DFT results

AgGa4AlSe8 in P-42m
functional: r2SCAN meta-GGA
Debye temperature from elastic constants: 229.5 K

SrCu2AsF8 in P-1
functional: DFT (PBEsol)
mean atomic volume: 14 Å3/atom

MnInAsSe in R3m
functional: SevenNet-0 (machine-learned potential)
remark: not the ground state
mean atomic volume: 28 Å3/atom

C14H16Cl2N2O6 in P-1
functional: r²SCAN+D3(BJ)
remark: doubtful
hole eff. mass (directional harmonic avg.): 5.452 m₀

Mg2TiSiN4 in Pmn2_1, +1.5% biaxial strain in the (001) plane, other dimensions held
functional: HSE06 hybrid DFT
theoretical band-gap energy: 3.9 eV

dimagnesium titanate in Imma
functional: DFT (PBEsol)
E_form: -2.9 eV/atom
expt.: Mg2TiO4 (alloy, Fd-3m): formation enthalpy -2163 kJ/mol, or -3.203 eV/atom (298 K, quoted from thermochemical tables)

C26H12Se8 in P-1
functional: rVV10
hole eff. mass (directional harmonic avg.): 1.943 m₀

InAl3As2P2 in P3m1
functional: OFR2
mean atomic volume: 23 Å3/atom